According to PBEsol, tetragonal AgMoZr2 (No. 123) has an elastic constant C13 of 106.3 GPa, an elastic constant C33 of 148.3 GPa, an elastic constant C44 of 31.47 GPa, a Poisson's ratio (Hill average) of 0.380, a longitudinal speed of sound in a polycrystal of 4.585 km/s and a transverse speed of sound in a polycrystal of 2.015 km/s.
According to PBEsol, rhombohedral ordered LiCd0.5Zn0.5P (No. 160) has a lowest optical phonon at the zone centre (negative if imaginary) of 76.96 cm⁻¹, a mean lattice thermal conductivity at 300 K of 4.854 W/(m K), a lattice thermal conductivity across the c axis at 300 K of 4.949 W/(m K), a lattice thermal conductivity along the c axis at 300 K of 4.662 W/(m K) and a mean lattice thermal conductivity at 300 K with a single isotope of each element of 4.973 W/(m K).
At the PBEsol level, cubic Sc6Mg2N (No. 225) shows a bulk modulus of 65 GPa.
According to RPA@r2SCAN, rhombohedral Sc2CO (No. 166) has an energy of formation of -2.00 eV per atom.
According to HSE06, Y6Zn4AlGa (C2/m) has a density of states within about 0.4 eV of the Fermi level of 0.568 states/eV per atom.
According to mBJ, NaHg2GaTe4 (I-42m) has a hole mass (harmonic mean over directions) of 0.293 m_e.
According to mBEEF, monoclinic ordered Ba0.5Sr1.5MgAs2 (No. 8) has an energy of formation of -1.19 eV per atom.
At the PET-OMat-S (machine-learned potential) level, 4H-SiC (P63mc) shows a volume of 10.5 Å³ per atom. Experiment gives SiC (51-layer polytype, R3m) a volume of 10.34 Å³/atom (diffraction).
According to PBEsol, rock salt BaO (No. 225) (at 8 GPa) has a static permittivity of 51.7. In experiments on BaO (Fm-3m) at ambient pressure, the static permittivity is 32.8.
According to PBEsol, Sc2InAlN4 (P4mm) (+2.25% biaxial strain in the (001) plane) has a theoretical band gap of 0.21 eV.
According to r²SCAN, trigonal ordered Mg0.5Cd0.25Zn0.25S (No. 156) has a mean electron mass of 0.22 electron masses.
At the PBEsol+DMFT level, tetragonal Ga2AgV (No. 123) shows a largest lasting moment of a d shell in the paramagnet of 0.271 μB, a largest instantaneous moment of a d shell of 1.854 μB and a mass enhancement of the quasiparticles of 1.275.
According to LDA, trigonal Ti2ZrTe6 (No. 162) has an energy of formation of -0.78 eV per atom.
At the PBEsol level, trigonal FeNaO6Br (No. 149) (on the lattice of NaFeO6I) shows a lowest optical phonon at the zone centre (negative if imaginary) of -175.3 cm⁻¹.
At the HSE06 level, tetragonal In3Os (No. 136) shows a bulk modulus of 107 GPa.
According to r2SCAN0, hexagonal ZnO (No. 186) (-0.5% biaxial strain in the (11-20) plane) has a theoretical band gap of 3.48 eV. Experimentally, unstrained ZnO (hexagonal) has a band gap of 3.2 eV (300 K, direct).
At the PBEsol level, rhombohedral CoRu4Mo (No. 146) (-0.8% biaxial strain in the (0001) plane) (remark: without LO-TO splitting) shows a top optical phonon of 251 cm⁻¹.
At the r²SCAN level, tetragonal Ge2W (No. 139) shows a resistivity at 300 K of 27.7 μΩ cm.
According to r2SCAN+SOC, NbW2TiC4 (Cmm2) has a theoretical band gap of 0.00 eV.
At the PBEsol level, Ra3SrS4 (Cmmm) shows a volume of 32.7 Å³ per atom.
At the PET-MAD-S 1.6 (machine-learned potential) level, monoclinic Zn2AgK3Se4 (No. 8) shows a lowest optical phonon at the zone centre (negative if imaginary) of 35.04 cm⁻¹.
At the r²SCAN level, orthorhombic Ga2RhMg3 (No. 71) (+1% uniaxial strain along [100]) shows a lattice constant a of 3.300 Å, a lattice constant b of 4.357 Å, a lattice constant c of 14.90 Å, a density of 4.886 g/cm³, a mean distance to the nearest neighbour of 2.646 Å and a shortest distance from Rh to its first shell of neighbours of 2.525 Å.
According to PBEsol, monoclinic Au4RhSc (No. 12) has a longitudinal speed of sound in a polycrystal of 3.920 km/s, a transverse speed of sound in a polycrystal of 1.795 km/s and an elastic Debye temperature of 236.2 K.
At the r2SCAN-L level, rhombohedral ZnFeLa2O6 (No. 148) (at 15 GPa) shows a net moment of 0.20 μB per atom.
According to MACE-MPA-0 (machine-learned potential), Ba2RuTlO6 (Fm-3m) (remark: not the ground state) has a longitudinal speed of sound in a polycrystal of 4.834 km/s, a transverse speed of sound in a polycrystal of 2.528 km/s and an elastic Debye temperature of 339.9 K.
At the LDA level, orthorhombic Al2GaBP4 (No. 38) shows an energy of formation of -0.36 eV per atom.
According to LDA, rhombohedral SrBaAsI (No. 160) (-1.6% biaxial strain in the (11-20) plane) has a theoretical smallest direct gap of 1.012 eV.
At the r2SCAN-L level, anti-rutile Ti2N (-0.75% uniaxial strain along [110]) shows a volume of 12.3 Å³ per atom. Experimentally, unstrained Ti2N (P42/mnm) has a volume of 12.37 Å³/atom (diffraction).
According to r²SCAN, tetragonal Sn3AgBa (No. 107) (on the lattice of BaCuSn3) has a density of states within about 0.2 eV of the Fermi level of 0.218 states/eV per atom.
According to HSE06, tetragonal Pt3V2 (No. 139) has a theoretical band gap of 0.00 eV.
At the r²SCAN level, ScNb2Al (P4/mmm) (remark: doubtful) shows a mean Fermi velocity of 2.779 10⁵ m/s.
At the GW (G₀W₀@r2SCAN) level, monoclinic ordered In0.75Ga0.25P0.75As0.25 (No. 8) (+1.2% biaxial strain in the (001) plane) shows a theoretical band gap of 1.02 eV.